GeBi4Te7 [P-3m1]
functional: HSE06@PBE
calculated band gap: 0.66 eV
lab value: band gap 0.21 eV (powder, temperature dependence of resistivity in the intrinsic region)

SnSi5 [P3m1], +0.5% isotropic strain within the (0001) plane
functional: mBJ
calculated smallest direct gap: 0.825 eV